DFT results

Within HSE06@PBE, monoclinic Hg2ZnSe3 [No. 5] is found to have a calculated smallest direct gap of 1.389 eV.
trigonal TaNbMo2P4 [No. 156] was studied in AM05, where its energy of formation equals -0.90 eV/atom.
Within MACE-MPA-0+D3(BJ) (machine-learned potential), CdZnS2 [P3m1] is found to have a volume of 22.3 Å³/atom.
cubic AlB3N4 [No. 215] was studied in PBEsol, where its energy of formation equals -1.12 eV/atom.
trigonal Ga4TeSe2S [No. 156] was studied in PBE+D3(BJ) (remark: without LO-TO splitting), where its top optical phonon equals 317 cm-1.
monoclinic InGaAlN3 [No. 8] was studied in mBJ, where its calculated smallest direct gap equals 2.252 eV.
Within PBEsol, rhombohedral Mg2SnGeO6 [No. 146] (+0.8% uniaxial strain along [1-100]) is found to have an energy relative to the unstrained cell of 0.467 meV/atom and a uniaxial stress, positive in tension of 1.986 GPa.
orthorhombic TaTi3Si4 [No. 47] (-2% uniaxial strain along [001]) was studied in PBEsol, where its volume equals 14.5 Å³/atom.
Within revPBE, orthorhombic YGa2N3 [No. 63] is found to have a calculated band gap of 0.70 eV.
rhombohedral CuGaOTe [No. 160] (at 2 GPa) was studied in rSCAN (remark: doubtful), where its mean Fermi velocity equals 6.209 10⁵ m/s.
Within BLYP, trigonal NiAuCu2In2 [No. 156] is found to have a density of states within about 0.2 eV of the Fermi level of 0.311 states/eV per atom.
hexagonal NaBiO2 [No. 194] was studied in MACE-MPA-0 (machine-learned potential), where its energy relative to the P4mm structure equals 75.29 meV/atom.
trigonal ordered Sn0.25Si0.25Ge0.5 [No. 156] (P3m1 order with 75% unlike pairs) was studied in GFN1-xTB (tight binding), where its energy relative to the P31m order equals -21.37 meV/atom.
orthorhombic MoPt2Si3 [No. 26] (-1% uniaxial strain along [001]) was studied in PBEsol, where its density of states within about 0.4 eV of the Fermi level equals 0.205 states/eV per atom, its energy relative to the unstrained cell equals 1.558 meV/atom and its uniaxial stress, positive in tension equals -3.307 GPa.
cubic perovskite SrSnO3 was studied in r2SCAN, where its energy of formation equals -2.48 eV/atom.
monoclinic CuGaW2O8 [No. 15] (+2% biaxial strain in the (100) plane, other dimensions held) was studied in PBE0, where its calculated band gap equals 2.55 eV.
Within HSE06@PBE, rhombohedral LaAl2BO6 [No. 155] is found to have a calculated band gap of 4.79 eV.
Within PBE, cubic Cr3CuAl2C [No. 227] is found to have a lattice constant a of 10.94 Å.
Within PBE, cubic Bi2RuAlO6 [No. 225] is found to have a density of states within about 0.2 eV of the Fermi level of 0.424 states/eV per atom and a spin polarisation near the Fermi level of -28.78 %.
orthorhombic Hf2TiMoSi4 [No. 47] (at 3 GPa) was studied in SCAN (remark: doubtful), where its density of states within about 0.2 eV of the Fermi level equals 0.501 states/eV per atom.
rhombohedral ordered Mg0.8Zn0.2O [No. 166] was studied in PBEsol, where its calculated smallest direct gap equals 3.379 eV.
Within r2SCAN, cubic HS [No. 225] is found to have a density of states within about 0.2 eV of the Fermi level of 0.446 states/eV per atom and a mean Fermi velocity of 9.049 10⁵ m/s.
K2ZnH2Br2 [P4/mmm] was studied in PBE+D3, where its calculated smallest direct gap equals 2.882 eV.
Within PBE, HfNiSi [F-43m] (-1.5% biaxial strain in the (001) plane) is found to have a volume of 16.0 Å³/atom.
Within PBE+D3(BJ), TiReSe4 [P-6m2] is found to have a density of 7.510 g/cm³, a mean distance to the nearest neighbour of 2.534 Å, a lattice constant a of 3.397 Å, a lattice constant c of 12.17 Å and a mean distance from the Ti site to its 6 nearest neighbours of 2.546 Å.
B1 MgS was studied in PBEsol, where its volume equals 17.4 Å³/atom. In experiments on it, the volume is 17.61 Å³/atom (diffraction).
Within r2SCAN, cubic Ni2ZnC [No. 225] is found to have a volume of 9.9 Å³/atom.
Be2ZnCd3O6 [P1] was studied in mBJ, where its calculated band gap equals 2.35 eV.
Within LDA, hexagonal WAs2 [No. 180] is found to have a calculated band gap of 0.00 eV.
Within MACE-MPA-0 (machine-learned potential), ZnAlC [F-43m] (remark: without LO-TO splitting) is found to have a top optical phonon of 224 cm-1.
Within r2SCAN, a free-standing 2D crystal of InTe is found to have an ionization energy of 5.69 eV.
SnSi4C5 [P3m1] (+3.38% shear strain between [1-100] and [11-20]) was studied in PBE, where its mean distance to the nearest neighbour equals 1.908 Å, its shortest distance from C to its first shell of neighbours equals 1.850 Å and its longest distance from C to its first shell of neighbours equals 2.067 Å.